We ran DFT-r2SCAN on hexagonal LiTaO2 (space group No. 194) and found that its static relative permittivity is 14.1. When orthorhombic copper selenophosphate (Cu3PSe4) (space group No. 31) is calculated with r²SCAN+rVV10, the mean atomic volume is 20.1 Å³/atom. Measurements on it find a volume of 20.39 Å³/atom (diffraction).